| compound | symmetry | system | observed | theory | remark | result |
|---|---|---|---|---|---|---|
| Ga2AsPSe6Te2 | P1 | - | - | DFT-PBEsol | - | mean electron effective mass 0.83 electron masses |
| La3Ge | Pm-3m | - | - | AM05 | - | formation energy -0.4 eV per atom |
| BaCa3S4 | Cmmm | - | - | HSE06+BSE | - | refractive index at 589 nm with excitons 2.422 |
| CsNaSe | P4/nmm | - | volume = 33.56 Å³/atom (diffraction) | DFT (LDA) | - | volume 31 Å³ per atom |
| Rb3KO2 | P-4m2 | - | - | WC | - | computed smallest direct gap 1.675 eV |
| ScTl2InCl6 | R3 | - | - | DD-PBE0 | - | computed band gap 4.5 eV |
| In2Ga3AsBi4 | Imm2 | - | - | DFT (LDA) | doubtful: it includes the strain energy of another functional's geometry | formation energy 0.0 eV per atom |
| CdHgZn2Te4 | R3m | - | - | SOGGA | - | computed band gap 0.3 eV |
| Sr2CoAuN | P4/mmm | - | - | DFT-r2SCAN | - | lowest optical phonon at the zone centre (negative if imaginary) 49.01 cm⁻¹ |
| CaLaZnIn | Imm2 | - | - | DFT-PBEsol | - | lattice constant a 5.333 Å; lattice constant b 5.333 Å; lattice constant c 7.544 Å; density 5.560 g/cm³; mean distance to the nearest neighbour 3.262 Å; mean distance from Ca to its 8 nearest neighbours 3.266 Å |
| W4Se3S3Te2 | P1 | - | - | r2SCAN+D3(BJ) | - | mean electron effective mass 0.52 electron masses |
| LuSi2TaO8 | I-4 | - | - | r2SCAN+rVV10 | doubtful | mean electron effective mass 5.42 electron masses |
| NbCuNi6 | Cmmm | (001) plane strained biaxially by -1% | - | PET-OMAD-S (machine-learned potential) | without LO-TO splitting | highest zone-center phonon frequency 286 cm⁻¹ |
| Cs2Sn2O3 | R-3m | - | Cs2Sn2O3 (Pnma): volume = 26.63 Å³/atom (diffraction) | DFT-PBEsol | - | volume 26 Å³ per atom |
| LaAlTe2 | Pm | ε_[001] = -2.4%, uniaxial | - | DFT-HSE06 | - | computed band gap 0.8 eV |
| K5NaO2Po | P4/mmm | - | - | DFT-r2SCAN | without LO-TO splitting | highest zone-center phonon frequency 423 cm⁻¹ |
| RbYIn2F6 | R3 | at 3 gigapascals | - | DFT-r2SCAN | without LO-TO splitting | highest zone-center phonon frequency 459 cm⁻¹ |
| HfTi2C3 | P3m1 | - | - | LAK | - | computed band gap 0.0 eV |
| TaNbWAg3 | Pm | - | - | LAK | doubtful: it includes the strain energy of another functional's geometry | formation energy 0.7 eV per atom |
| BeOsGe | I4mm | - | - | DFT-PBEsol | - | formation energy -0.2 eV per atom |
| IrCuAl2 | P-6m2 | - | - | SOGGA11 | - | resistivity times mean free path, ρλ (in the basal plane) 9.344 10⁻¹⁶ Ω m²; resistivity times mean free path, ρλ (along c) 6.830 10⁻¹⁶ Ω m² |
| BaMg2N2 | P-3m1 | - | - | DFT-r2SCAN | - | volume 16 Å³ per atom |
| WHfO4 | Imm2 | - | - | DFT-HSE06 | - | volume 20 Å³ per atom |
| Al2GeO | I-42d | - | - | DFT-HSE06 | doubtful: it includes the strain energy of another functional's geometry | formation energy -0.9 eV per atom |
| InGaP2 | R3m | - | - | DFT-PBEsol | - | lowest optical phonon at the zone centre (negative if imaginary) 45.49 cm⁻¹ |
| CaRhP | P-6m2 | - | - | DFT (LDA) | - | mean Fermi velocity 4.688 10⁵ m/s; shear modulus (Hill average) 39.23 GPa; Young's modulus (Hill average) 104.7 GPa; elastic constant C11 216.1 GPa; elastic constant C12 146.4 GPa; elastic constant C13 60.35 GPa |
| NbTiGe2 | P2/m | lattice parameters set to HfTiGe2 values | - | DFT-PBEsol | - | density of states within about 0.2 eV of the Fermi level 0.567 states/eV per atom; mean Fermi velocity 4.350 10⁵ m/s; Drude plasma energy (mean over directions) 4.696 eV; resistivity times mean free path, ρλ (mean over directions) 12.18 10⁻¹⁶ Ω m² |
| Ti5Ru | P4/mmm | - | - | DFT-r2SCAN | - | lowest optical phonon at the zone centre (negative if imaginary) 108.8 cm⁻¹ |
| CuSn2GaO4 | C2/m | ε_[001] = +1%, uniaxial | - | DFT-PBEsol | without LO-TO splitting | highest zone-center phonon frequency 635 cm⁻¹ |
| LaRhPoO6 | P312 | - | - | DFT-r2SCAN | - | formation energy -1.7 eV per atom |
| Al5PAsSb3 | R3m | - | - | DFT-HSE06 | - | mean electron effective mass 0.16 electron masses |
| CdIr2Sn2 | P-3m1 | (0001) plane strained biaxially by +2% | - | OFR2 | - | volume 20 Å³ per atom |